Calculated properties

monoclinic As4 Hf3 Ni3 Pd1 in Pm, No. 6 | r²SCAN | shear modulus 66.5 GPa | Young's modulus 173 GPa | Poisson ratio 0.30 | density 10.4 g/cm³ | hydrostatic bulk modulus 144 GPa | universal anisotropy index 0.13
triclinic As2 Ba3 O6 in P-1, No. 2 | r²SCAN | shear modulus 22.9 GPa | Young's modulus 59.9 GPa | Poisson ratio 0.31 | density 5.26 g/cm³ | hydrostatic bulk modulus 51.8 GPa | universal anisotropy index 0.42
tetragonal Cu1 Sb4 Sc2 in P-4m2, No. 115 | r²SCAN | shear modulus 31.6 GPa | Young's modulus 83.1 GPa | Poisson ratio 0.32 | density 6.57 g/cm³ | hydrostatic bulk modulus 74.7 GPa | universal anisotropy index 0.40
Sc3Pt4Zn in P4/mmm | r²SCAN | shear modulus 53.1 GPa | Young's modulus 143 GPa | Poisson ratio 0.35 | density 12.1 g/cm³ | hydrostatic bulk modulus 159 GPa | universal anisotropy index 0.78
Sc4Ru7Ge6 in Im-3m | r²SCAN | shear modulus 84.2 GPa | Young's modulus 218 GPa | Poisson ratio 0.29 | density 8.24 g/cm³ | hydrostatic bulk modulus 175 GPa | universal anisotropy index 0.00
tetragonal Al3 Ga1 Sr1 in I4mm, No. 107 | r²SCAN | shear modulus 37.7 GPa | Young's modulus 93.3 GPa | Poisson ratio 0.24 | density 3.68 g/cm³ | hydrostatic bulk modulus 58.8 GPa | universal anisotropy index 0.06
CaMg5In2 in Immm | r²SCAN | shear modulus 21.5 GPa | Young's modulus 54.4 GPa | Poisson ratio 0.27 | density 3.31 g/cm³ | hydrostatic bulk modulus 36.6 GPa | universal anisotropy index 2.3
monoclinic C3 N2 Zr8 in C2/m, No. 12 | r²SCAN | shear modulus 97.2 GPa | Young's modulus 243 GPa | Poisson ratio 0.25 | density 6.47 g/cm³ | hydrostatic bulk modulus 161 GPa | universal anisotropy index 0.40
orthorhombic Ba1 Sr2 in Immm, No. 71 | r²SCAN | shear modulus 5.4 GPa | Young's modulus 13.8 GPa | Poisson ratio 0.28 | density 2.87 g/cm³ | hydrostatic bulk modulus 10.3 GPa | universal anisotropy index 6.1
hexagonal Lu1 O19 Ta7 in P-6c2, No. 188 | r²SCAN | shear modulus 59.6 GPa | Young's modulus 163 GPa | Poisson ratio 0.37 | density 8.75 g/cm³ | hydrostatic bulk modulus 202 GPa | universal anisotropy index 2.4
orthorhombic Al4 Ba2 Cu1 Pt1 in Amm2, No. 38 | r²SCAN | shear modulus 32.2 GPa | Young's modulus 80.8 GPa | Poisson ratio 0.26 | density 5.52 g/cm³ | hydrostatic bulk modulus 53.9 GPa | universal anisotropy index 0.78
tetragonal Pd1 Pt1 Sr4 in I4<sub>1</sub>/amd, No. 141 | r²SCAN | shear modulus 12.8 GPa | Young's modulus 34.0 GPa | Poisson ratio 0.33 | density 5.34 g/cm³ | hydrostatic bulk modulus 33.3 GPa | universal anisotropy index 5.2
rhombohedral S3 Sb2 in R-3m, No. 166 | r2SCAN+rVV10 | shear modulus 22.4 GPa | Young's modulus 56.0 GPa | Poisson ratio 0.25 | density 4.63 g/cm³ | hydrostatic bulk modulus 32.1 GPa | universal anisotropy index 1.7; vs observed: S3 Sb2 (Pnma): bulk modulus = 26.9 GPa (pressure-volume equation of state); S3 Sb2 (stibnite, Pnma): density = 4.57 g/cm³ (298 K)
orthorhombic Au1 Ca1 Pt1 Sr1 in Amm2, No. 38 | r²SCAN | shear modulus 24.8 GPa | Young's modulus 64.7 GPa | Poisson ratio 0.31 | density 8.34 g/cm³ | hydrostatic bulk modulus 54.6 GPa | universal anisotropy index 0.38
tetragonal Cu1 F4 K2 in I4/mmm, No. 139 | r²SCAN | shear modulus 18.5 GPa | Young's modulus 49.1 GPa | Poisson ratio 0.33 | density 3.39 g/cm³ | hydrostatic bulk modulus 46.0 GPa | universal anisotropy index 0.26; vs observed: density = 3.29 g/cm³; Cu1 F4 K2 (tetragonal): shear modulus = 20.28 GPa (298 K, Hill average of single-crystal constants, Brillouin scattering), Poisson's ratio = 0.272 (298 K, Hill average of measured single-crystal constants, Brillouin scattering), bulk modulus = 37.63 GPa (298 K, adiabatic, Hill average of measured single-crystal constants, Brillouin scattering)
monoclinic C1 F4 in C2/c, No. 15 | r2SCAN+rVV10 | shear modulus 5.4 GPa | Young's modulus 13.8 GPa | Poisson ratio 0.27 | density 2.46 g/cm³ | hydrostatic bulk modulus 10.0 GPa | universal anisotropy index 1.2
monoclinic C<sub>12</sub>H<sub>8</sub>Cl<sub>2</sub>N<sub>2</sub> in P2<sub>1</sub>/c, No. 14 | r2SCAN+rVV10 | shear modulus 4.2 GPa | Young's modulus 11.3 GPa | Poisson ratio 0.34 | density 1.60 g/cm³ | hydrostatic bulk modulus 11.6 GPa | universal anisotropy index 11
orthorhombic B1 Nb1 Ru1 in Pmma, No. 51 | r²SCAN | shear modulus 147 GPa | Young's modulus 376 GPa | Poisson ratio 0.28 | density 9.32 g/cm³ | hydrostatic bulk modulus 288 GPa | universal anisotropy index 1.1
Ti3Nb3Au2 in R32 | r²SCAN | shear modulus 84.8 GPa | Young's modulus 219 GPa | Poisson ratio 0.29 | density 9.93 g/cm³ | hydrostatic bulk modulus 175 GPa | universal anisotropy index 0.28
rhombohedral La3 Pd1 Rh8 in R-3m, No. 166 | r²SCAN | shear modulus 41.6 GPa | Young's modulus 114 GPa | Poisson ratio 0.37 | density 10.2 g/cm³ | hydrostatic bulk modulus 151 GPa | universal anisotropy index 1.5
ZrPd3Si3 in Cmcm | r²SCAN | shear modulus 64.4 GPa | Young's modulus 170 GPa | Poisson ratio 0.32 | density 7.79 g/cm³ | hydrostatic bulk modulus 157 GPa | universal anisotropy index 0.52
Ba3Bi2O8 in R-3m | r²SCAN | shear modulus 20.5 GPa | Young's modulus 55.9 GPa | Poisson ratio 0.36 | density 6.59 g/cm³ | hydrostatic bulk modulus 62.4 GPa | universal anisotropy index 1.5
orthorhombic F3 K2 Nb1 O2 in Pnma, No. 62 | r²SCAN | shear modulus 24.2 GPa | Young's modulus 59.6 GPa | Poisson ratio 0.23 | density 3.36 g/cm³ | hydrostatic bulk modulus 35.8 GPa | universal anisotropy index 0.22
cubic Al1 Nb6 Te1 in Pm-3, No. 200 | r²SCAN | shear modulus 69.3 GPa | Young's modulus 183 GPa | Poisson ratio 0.32 | density 8.27 g/cm³ | hydrostatic bulk modulus 172 GPa | universal anisotropy index 0.03
V4Rh3Pt2 in C2/m | r²SCAN | shear modulus 108 GPa | Young's modulus 279 GPa | Poisson ratio 0.29 | density 12 g/cm³ | hydrostatic bulk modulus 225 GPa | universal anisotropy index 0.78
rhombohedral B1 P1 Pt6 Sr2 in R-3m, No. 166 | r²SCAN | shear modulus 30.7 GPa | Young's modulus 85.9 GPa | Poisson ratio 0.40 | density 12.9 g/cm³ | hydrostatic bulk modulus 137 GPa | universal anisotropy index 2.4
La6RhP2S3 in C2/m | r2SCAN+rVV10 | shear modulus 41.9 GPa | Young's modulus 107 GPa | Poisson ratio 0.28 | density 5.75 g/cm³ | hydrostatic bulk modulus 79.6 GPa | universal anisotropy index 0.66
monoclinic C2 Ca2 Mn2 N1 in C2/m, No. 12 | r²SCAN | shear modulus 58.4 GPa | Young's modulus 148 GPa | Poisson ratio 0.27 | density 4.17 g/cm³ | hydrostatic bulk modulus 106 GPa | universal anisotropy index 0.99
triclinic C4H6AgN3O3S in P-1 | r2SCAN+rVV10 | shear modulus 9.3 GPa | Young's modulus 24.2 GPa | Poisson ratio 0.30 | density 2.51 g/cm³ | hydrostatic bulk modulus 17.1 GPa | universal anisotropy index 2.0
orthorhombic Ca3 P4 Pd4 in Pmmm, No. 47 | r²SCAN | shear modulus 47.6 GPa | Young's modulus 124 GPa | Poisson ratio 0.30 | density 5.54 g/cm³ | hydrostatic bulk modulus 100 GPa | universal anisotropy index 0.24
orthorhombic Ti6 W1 Zn5 in Cmmm, No. 65 | r²SCAN | shear modulus 55.6 GPa | Young's modulus 146 GPa | Poisson ratio 0.31 | density 7.16 g/cm³ | hydrostatic bulk modulus 130 GPa | universal anisotropy index 3.6
ScNbRh2Bi2 in Pmn21 | r²SCAN | shear modulus 52.7 GPa | Young's modulus 139 GPa | Poisson ratio 0.32 | density 9.94 g/cm³ | hydrostatic bulk modulus 129 GPa | universal anisotropy index 0.01